Computed values

Calculations on Tl2TiS3 (space group Cmcm) with r²SCAN+rVV10 yield a net magnetic moment of 0.00 μB per atom. With HSE06, we obtain for BiCdO2Br (space group I4mm) a theoretical band gap of 2.65 eV. Measurements on BiCdO2Br (alloy, I4/mmm) find a band gap of 2.76 eV (nanostructure, diffuse reflectance). Calculations on PtZrSe4 (space group P-3m1) with r²SCAN+rVV10 yield a density of 6.90 g/cm³, an energy above competing phases of 11 meV/atom and a cohesive energy of 4.81 eV/atom. With r²SCAN, we obtain for ScRh4Al6 (space group P-6m2) a net magnetic moment of 0.00 μB per atom. With rev-vdW-DF2, we obtain for Ti2NCl2 (space group R-3m) a formation energy of -1.86 eV per atom. With r²SCAN+D4, we obtain for LuOI (space group P4/nmm) a density-of-states mass of the electrons of 4.38 mₑ, an electrons' least distance to the next band, among the states near their edge of 0.00 eV, an electron mass in the lightest direction of 1.57 mₑ, an electron mass in the heaviest direction of 4.84 mₑ, an electrons' distance to the next band at their edge of 0.00 eV and a density-of-states mass of the holes of 3.90 mₑ. With r²SCAN+rVV10, we obtain for WO2F (space group P4/mmm) (no spin) a volume of 14.3 Å³ per atom. Calculations on ZnTiN2 (space group I-42d) with DD-r²SCANH with spin-orbit coupling yield an excess of the least direct gap over the band gap by DD-r2SCANH of 0.93 eV. Calculations on Re2B3 (space group R-3m) with r²SCAN yield a formation energy of -0.28 eV per atom. Calculations on MgCdPb (space group P4mm) with r²SCAN yield a formation energy of -0.04 eV per atom. With r²SCAN+rVV10, we obtain for Na2CdSe2 (space group Cmc21) an energy above competing phases of 1 meV/atom. With r²SCAN+rVV10, we obtain for tetragonal spinel LiZnNbO4 a net magnetic moment of 0.00 μB per atom. With r²SCAN, we obtain for PdAl (space group P2_13) a formation energy of -0.93 eV per atom. Measurements on PdAl (phase not stated) find a formation enthalpy of -185 kJ/mol. Calculations on YRuSn2 (space group Cmcm) with PBEsol yield a net magnetic moment of 0.00 μB per atom. Calculations on La2ZnSb4 (space group P-4m2) with PBE, from the Fermi surface yield a mean plasma frequency of 4.37 eV. With r²SCAN, we obtain for ordered Hg0.5Cd0.5I2 (space group P-4m2) a mean electron effective mass of 0.30 electron masses.